DFT results

r2SCAN predicts that Hg2CrO5 (C2/m) has a volume of 16.7 Å³/atom.
Our DFT code (r2SCAN) predicts that sodium-doped SnS with a dopant concentration of 10^16.3 cm⁻³, grown at 400 °C and anion share 1 (remark: an upper limit) has a log10 of the compensating charge per cm³ of 12.
VASP (PBEsol with hybrid band edges) gives CuGaSe<sub>2</sub>:Be (N_Be = 10^18.8 cm⁻³, T<sub>growth</sub> = 650 °C, anion share = 1, Cu share = 1) a log10 of the holes per cm³ of 17.85, a log10 of the compensating charge per cm³ of 19.94 and a supersaturation of -0.325 eV.
r2SCAN+rVV10 predicts that Po<sub>6</sub>SiZn<sub>4</sub> (C222) has a density of 7.30 g/cm³, an energy above competing phases of 46 meV/atom and a cohesive energy of 2.54 eV/atom.
GW (G0W0@r2SCAN) gives BO<sub>2</sub>Rb (R-3c) a computed band gap of 7.31 eV.
VASP (PBE+U) predicts that Ga<sub>19</sub>In<sub>17</sub>N<sub>36</sub>:Ba (10 nm thick) has a level above the valence edge of 1.001 eV, a barrier to electron capture of 0.0331 eV, a log10 of the SRH lifetime of -9.88 s and a log10 of the internal quantum efficiency at 10 A/cm² of -2.48 %.
Our DFT code (PBEsol) gives Si: silicon with 2 Na and 1 H added, and 1 Si removed, in charge state −1, structure f332b5 an energy from the start of -0.77 eV.
the study of a defect (r2SCAN+rVV10, against HSE06's band edges, with one trapped carrier's self-interaction removed) gives Mg on Al's site in Al2TeO6 (P42/mnm) a defect's formation energy in mid-gap, under the growth that favours it of 0.51 eV.
r2SCAN gives K2PtGe (P-3m1) an energy of formation of -0.36 eV/atom.
r2SCAN gives wurtz-kesterite Li<sub>2</sub>S<sub>4</sub>SnZn a density of 3.16 g/cm³, an energy above competing phases of -18 meV/atom and a cohesive energy of 3.52 eV/atom. When Li2S4SnZn (phase not stated) is measured, the density is 3.173 g/cm³ (calculated from X-ray cell).
r2SCAN+rVV10 gives the (01-12) surface of LiZrTe2 (P-3m1) a work function of 3.89 eV.
r2SCAN predicts that N<sub>2</sub>NaTa (R-3m) has a density of 8.10 g/cm³ and a cohesive energy of 5.77 eV/atom.
r2SCAN+rVV10 predicts that BiF<sub>8</sub>Tl (P-1) has a mean electron mass of 1.13 m_e.
r2SCAN gives Tb3Al6C6H2 (R-3m) an energy of formation of -0.48 eV/atom.
r2SCAN+rVV10 gives Mo<sub>12</sub>Ru<sub>6</sub>Se<sub>24</sub>Sn (P1) a net moment of 0.00 μB/atom.
r2SCAN gives SmSc(BO3)2 (R-3) an energy of formation of -3.29 eV/atom.
Our DFT code (PBEsol) predicts that SiO2: α-quartz with 1 F and 2 H added, in charge state −1, structure bd540b has an energy from the start of -1.01 eV.
Our DFT code (PBE) gives the Al–MgSe–GaAs(110) heterostructure with 2 atomic planes of MgSe an electron barrier of 1.38 eV, a log10 of the density of mid-gap states of 13.23 per eV and cm² and a work of separation of 0.922 J/m².
PBE predicts that a C15 Al<sub>2</sub>Ca(331) slab (Fd-3m) has a surface energy of 0.95 J/m2.
PET-MAD corrected by r2SCAN, by classical dynamics predicts that Al<sub>2</sub>Li<sub>6</sub>O<sub>8</sub>Ti (P-1) (element: Li, temperature: 600, vacancies: 2) has a log10 of Li's tracer diffusion coefficient (or its upper limit) at 600 K with 2% of its sites empty, in dynamics under a potential corrected by DFT of -6.08 cm²/s, a log ionic conductivity of Li (or its upper limit) at 600 K with 2% of its sites empty of -0.64 log₁₀ of S/cm and an activation energy of Li's diffusion with 2% of its sites empty, in dynamics under a potential corrected by DFT of 0.33 eV.
r2SCAN predicts that ClNTh (P4/nmm) (face: (0 0 1)) has a mean surface energy of the equilibrium shape of 0.51 J/m², a share of the equilibrium shape on its main form of face of 64 %, a flatness of the equilibrium shape of 4.06, an elongation of the equilibrium shape of 1, a sphericity of the equilibrium shape of 0.68 and a formation energy of a 5 nm particle of -2.333 eV per atom.
PBEsol ΔSCF gives O<sub>7</sub>P<sub>2</sub>Sr<sub>2</sub> (C2/c) a Stokes shift of Ce³⁺ of 0.34 eV.
r2SCAN+rVV10 predicts that a HgLu<sub>2</sub>S<sub>4</sub>(011) slab (Pnma) has a surface energy of 0.84 J/m2.
r2SCAN+rVV10 gives rhombohedral perovskite CsGeI<sub>3</sub> a volume of 42.0 Å³/atom. Measurements on it find a volume of 42.79 Å³/atom (293 K, diffraction).
r2SCAN+rVV10 gives a CsGePtRb(100) slab (P2<sub>1</sub>/m) a work function of 1.46 eV.
r2SCAN+rVV10 predicts that AlBiKPd<sub>2</sub> (I4/mmm) has a volume of 22.5 Å³/atom.
r2SCAN+rVV10 predicts that a B2 LiMg(110) slab (Pm-3m) has a surface energy of 0.77 J/m2.
r2SCAN predicts that BrCuO<sub>2</sub>Sr<sub>2</sub> (R-3m) has an electronic permittivity by r2SCAN of 3.61.
r2SCAN+U ΔSCF, scaled to measurement gives matlockite-type SrBrF (P4/nmm) an estimated energy of Eu²⁺'s lowest 4f-5d absorption of 3.46 eV.
PBEsol gives Si(111) terminated with 2/3 F and 1/3 CN under +2% strain a grafting energy of -0.537 eV per site.
r2SCAN+rVV10 predicts that α-Cl<sub>2</sub>Mg has an exfoliation energy of 11.1 meV/Å².
r2SCAN+rVV10 predicts that an AsCaNa(001) slab (P4/nmm) has a surface energy of 0.44 J/m2.